First-principles data

Compound, Space group, Case, experiment, Theory, Volume per atom [Å3/atom]
Mg4PbP2As2, "P4/mmm, #123", -, -, r2SCAN, 25
MgCdSn2O6, R3, at 10 GPa, -, PBEsol, 11
TaAl2, Cmmm, -, -, PET-OMat-S (machine-learned potential), 16
TiSnS4, "Imma, #74", -, -, PBE, 22
Cu2InGaO4, "C2/m, #12", P = 5 GPa, -, MACE-MPA-0 (machine-learned potential), 12
Cu2BiGaO4, P-3m1, -, -, r2SCAN, 14
Fe2Pt3Pd3, "P4mm, #99", (001) plane strained biaxially by +1.6%, -, PET-OMat-S (machine-learned potential), 15
cubic sodium tantalum oxide, -, -, volume 12.15 Å³/atom (diffraction), PET-MAD-S 1.6 (machine-learned potential), 12
beta-TaNO, "P2_1/c, #14", -1.2% uniaxial strain parallel to [001], unstrained TaNO (P21/c): volume 10.76 Å³/atom (diffraction), CHGNet 0.3.0 (machine-learned potential), 11
vacancy-ordered double perovskite Cs2SnBr6, Fm-3m, -, -, PBEsol, 35
Cs5AgTe3, P-62m, -, -, LDA, 46
Ba3Ti2SnO9, "Cmmm, #65", +2.4% uniaxial strain parallel to [100], -, r2SCAN, 13